First-principles data

Ni5SiP (P4/mmm, tetragonal) by MACE-MPA-0 (machine-learned potential) => volume 11.3 Å³ per atom
SnLi2GeTe4 (Fmm2, orthorhombic) by DFT (PBEsol) (remark: doubtful: it relaxed to a cell whose proportions differ from the given one's by over 8%) => volume 29.6 Å³ per atom
AuNi2MgN (P4/mmm, tetragonal) by AM05 => volume 11.8 Å³ per atom
InLi2Na3O4 (C2, monoclinic) by MACE-MPA-0 (machine-learned potential) => volume 14.7 Å³ per atom
CdPb3Se4 (C2/m, monoclinic), -1.5% biaxial strain in the (010) plane by DFT (r2SCAN) => volume 27.4 Å³ per atom
Sn2PtSrSi (I4mm, tetragonal) by rev-vdW-DF2 => volume 24.3 Å³ per atom
trilithium nitride (Li3N) (Pm-3m, cubic) by vdW-DF-cx => volume 15.0 Å³ per atom [experimental value: Li3N (P6/mmm): volume 11.36 Å³/atom (diffraction)]
AuAgTi6 (Pm-3, cubic) by WC => volume 16.2 Å³ per atom
Ta2Se (P4/nmm) by BEEF-vdW => volume 19.8 Å³ per atom [experimental value: volume 18.67 Å³/atom (diffraction)]
Mg3BeTe4 (P-43m) by r2SCANh => volume 30.5 Å³ per atom
3R-molybdenum(IV) selenide, -0.75% uniaxial strain along [11-20] by GFN1-xTB (tight binding) => volume 20.1 Å³ per atom
SnZrRa2O6 (Fm-3m, cubic), -1% biaxial strain in the (001) plane by DFT (PBEsol) => volume 14.5 Å³ per atom
W3Ta2Ti (P-3m1, trigonal) by SCAN+rVV10 => volume 16.2 Å³ per atom
TiBaLi2O4 (I-42m, tetragonal) by MACE-MPA-0 (machine-learned potential) => volume 13.8 Å³ per atom
Sb3Se2 (R-3m), -1.2% biaxial strain in the (0001) plane by hybrid DFT (HSE06) => volume 27.6 Å³ per atom
Ti2SiC MAX phase by OFR2 => volume 12.8 Å³ per atom
V3HfB8 (P6/mmm, hexagonal) by DFT (PBEsol) => volume 8.2 Å³ per atom
In3AlSb4 (P-43m, cubic) by SCAN+rVV10 => volume 32.9 Å³ per atom
AlGaSc2 (Pmma, orthorhombic) by BEEF-vdW => volume 19.1 Å³ per atom
Li2Al (C2/m) by r2SCAN+SOC => volume 17.0 Å³ per atom
stannous telluride (SnTe) (R-3m, rhombohedral) by SCAN+rVV10 => volume 33.3 Å³ per atom [experimental value: SnTe (Fm-3m): volume 31.45 Å³/atom (diffraction)]
HgAg2GeSe4 (I-4, tetragonal) by DFT (PBEsol) => volume 25.9 Å³ per atom
GaSrCsCl6 (P312, trigonal) by DFT (r2SCAN) => volume 35.3 Å³ per atom
β-brass (ZnCu) (Pm-3m) by DFT (PBEsol) => volume 12.3 Å³ per atom [experimental value: volume 12.77 Å³/atom (diffraction)]